DFT results

When AlN (space group Fm-3m, No. 225) is calculated with DFT-PBE, the atomic volume is 8.4 Å³/atom. In the lab, AlN (P63mc) shows a volume of 10.43 Å³/atom (diffraction).

When MoRe (space group Cmmm, No. 65) (under 16 GPa pressure) is calculated with PET-OMat-S (machine-learned potential), the atomic volume is 14.7 Å³/atom.

When Ba2AgSb (space group Fm-3m, No. 225) is calculated with DFT (r2SCAN), the atomic volume is 36.4 Å³/atom.

When Sn4Hf3GeN8 (space group Pm, No. 6) (ε_biax = -0.5% in the (100) plane) is calculated with PET-OMat-S (machine-learned potential), the atomic volume is 16.5 Å³/atom.

When Sr3HfTi2O9 (space group P4/mmm, No. 123) is calculated with SevenNet-l3i5 (machine-learned potential), the atomic volume is 13.0 Å³/atom.

We ran GFN1-xTB (tight binding) on ordered In0.75Ga0.25N (space group Cm, No. 8) (ε_biax = -2.4% in the (001) plane) and found that its atomic volume is 15.7 Å³/atom.

When SrZn2Ge2 (space group I4/mmm) (-1% biaxial strain in the (001) plane) is calculated with SevenNet-0 (machine-learned potential), the atomic volume is 20.9 Å³/atom.

When CaCuSnO4 (space group I4mm, No. 107) (under 3 GPa pressure) is calculated with DFT-PBEsol, the atomic volume is 11.4 Å³/atom.